First-principles data

- Al2GaN3 [Immm]: r2SCAN+D3(BJ) calculated direct gap E_g,dir 3.594 eV [experiment: Al2GaN3 (alloy, P63mc): band gap = 4.87 eV (film, optical transmittance and reflectance)]
- In4GaP5 [I-4]: GGA-PBEsol calculated direct gap E_g,dir 0.761 eV [experiment: Ga0.2In0.8P (alloy, F-43m): band gap = 1.54 eV (single crystal, 300 K, direct, absorption)]
- Br6GeInRb [P312]: HSE calculated direct gap E_g,dir 3.335 eV
- MgO4S [I-4], +1% [001] uniaxial strain, lateral dimensions fixed: B1WC calculated direct gap E_g,dir 7.404 eV, strain-induced change in total energy -0.104 meV/atom, applied uniaxial stress (σ > 0 for tension) 0.241 GPa
- AsBa2CaNa3P2 [Amm2], constrained to the Na3Ba2CaP2Sb lattice: HSE calculated direct gap E_g,dir 1.766 eV
- alpha-ILiO3, pressure: 5 GPa: HSE calculated direct gap E_g,dir 4.869 eV
- GeSi3 [P-4m2], +1.5% biaxial strain in the (001) plane: HSE calculated direct gap E_g,dir 1.035 eV
- GeSnS2 [Amm2]: HSE calculated direct gap E_g,dir 1.290 eV
- Zr2SiGeO8 [I-4m2], +2% biaxial strain in the (110) plane, other dimensions held: rev-vdW-DF2 calculated direct gap E_g,dir 4.665 eV
- Hg2Cd3S5 [R3m]: GW (G₀W₀@r2SCAN) calculated direct gap E_g,dir 1.110 eV
- ordered GaP0.25As0.75 [P-43m]: HSE calculated direct gap E_g,dir 1.652 eV [experiment: GaP0.25As0.75 (alloy, F-43m): band gap = 1.72 eV (film, photoluminescence)]
- 2H-AlCuO2 [P6_3/mmc], +2% biaxial (11-20) strain at constant perpendicular cell length: LDA calculated direct gap E_g,dir 2.429 eV